| Crystal | Symmetry | Case | experimental value | Method | Remark | Cell volume per atom [Å³/atom] |
|---|---|---|---|---|---|---|
| Zr3STe5 | P3m1 | - | - | BEEF-vdW | - | 31.2 |
| InTlBi2 | I-42d | - | - | r2SCAN+SOC | - | 40.5 |
| VNbWC3 | I4mm | +0.5% [100] uniaxial strain | - | PBEsol | - | 10.1 |
| Rb3SeO4H | P-43m | - | - | r2SCAN+D4 | - | 21.7 |
| TiMnRhSi | F-43m | - | - | SCAN | - | 12.4 |
| BaMgSi | P4/nmm | - | volume 27.88 Å³/atom (diffraction) | PBEsol | - | 27.2 |
| Cd5Cu | P4/mmm | - | - | TM | - | 18.9 |
| LaZnCu4 | F-43m | - | - | LDA | - | 14.6 |
| La2FeAlO6 | I4/m | +1.5% isotropic strain within the (001) plane | - | r2SCAN | not the ground state | 11.7 |
| ordered Ba0.125Sr0.875Sn2 | Pm | - | - | PBEsol | - | 31.0 |
| 1T-PdSe2 | - | -1% [0001] uniaxial strain | unstrained PdSe2 (Pbca): volume 21.20 Å³/atom (diffraction) | r2SCAN | - | 20.4 |
| Ca2NiN2 | C2/m | - | Ca2NiN2 (I4/mmm): volume 15.56 Å³/atom (297 K, diffraction) | MACE-MPA-0 (machine-learned potential) | - | 15.4 |
| ScCuSe2 | P-421m | - | - | r2SCAN | - | 20.2 |
| PtCo2 | Cmcm | - | - | r2SCAN | - | 12.5 |
| CsTiO6Cl | P312 | -1.2% biaxial strain in the (0001) plane | - | LDA | - | 14.4 |
| Ta2O5 | Pmmn | -3% isotropic strain within the (001) plane | unstrained Ta2O5 (Pmmm): volume 12.73 Å³/atom (diffraction) | PET-OMat-S (machine-learned potential) | - | 13.6 |
| ordered Ga0.25Al0.75As0.75P0.25 | R3m | - | - | PBEsol | - | 22.2 |
| ZrTiPd2Si2 | P-4m2 | - | - | MS1 | - | 17.6 |
| WN | P63/mmc | - | WN (P-6m2): volume 10.23 Å³/atom (diffraction) | optB86b-vdW | - | 10.1 |
| Cu2PbGe3As6 | P1 | - | - | MACE-MPA-0 (machine-learned potential) | - | 23.9 |
| CrPd2 | Fmmm | - | - | r2SCAN | - | 14.5 |
| CaMg2Zn3 | P4/mmm | - | - | r2SCAN+SOC | - | 19.4 |
| Zn5GaSn | P4/mmm | - | - | LDA | - | 16.9 |
| Sc2AsTe | C2/m | - | - | r2SCAN | - | 22.9 |